GGA-PBEsol run on tetragonal niobium nitride [I41md] finished: volume = 10.8 Å³ per atom [lab value: NbN (Fm-3m): volume 10.50 Å³/atom (diffraction)]
PET-OMAD-S (machine-learned potential) run on Ta4GeC3 [P-43m] finished: volume = 15.9 Å³ per atom
SevenNet-0 (machine-learned potential) run on orthorhombic CoNiGeSi [Pmm2] finished: volume = 12.2 Å³ per atom
PET-MAD-S 1.6 (machine-learned potential) run on cubic V4CN3 [Pm-3m], under 7.5 GPa finished: volume = 8.5 Å³ per atom
SevenNet-l3i5 (machine-learned potential) run on orthorhombic CaBaHf2O6 [Amm2] finished: volume = 14.3 Å³ per atom
DFT-LDA run on wurtzite MgTe [P63mc], +1.6% biaxial strain in the (11-20) plane finished: volume = 33.6 Å³ per atom [lab value: unstrained MgTe (P63mc): volume 33.00 Å³/atom (diffraction)]
GGA-PBEsol run on monoclinic CuZnS2 [C2/m] finished: volume = 16.1 Å³ per atom
SevenNet-0 (machine-learned potential) run on orthorhombic Hf2ZrSiO8 [Pmm2] finished: volume = 10.8 Å³ per atom
SevenNet-0 (machine-learned potential) run on cubic strontium iodide [Fm-3m], +1.5% biaxial strain parallel to (001) finished: volume = 44.7 Å³ per atom [lab value: unstrained SrI2 (Pbca): volume 41.45 Å³/atom (diffraction)]
GGA-PBEsol run on hexagonal ordered Ti0.75Hf0.25 [P63/mmc] finished: volume = 18.0 Å³ per atom
r²SCAN+D3(BJ) run on monoclinic HfPtS4 [P2/m], -1.5% biaxial strain parallel to (100) finished: volume = 20.1 Å³ per atom
MACE-MPA-0 (machine-learned potential) run on trigonal MnFeCo [P3m1] finished: volume = 10.7 Å³ per atom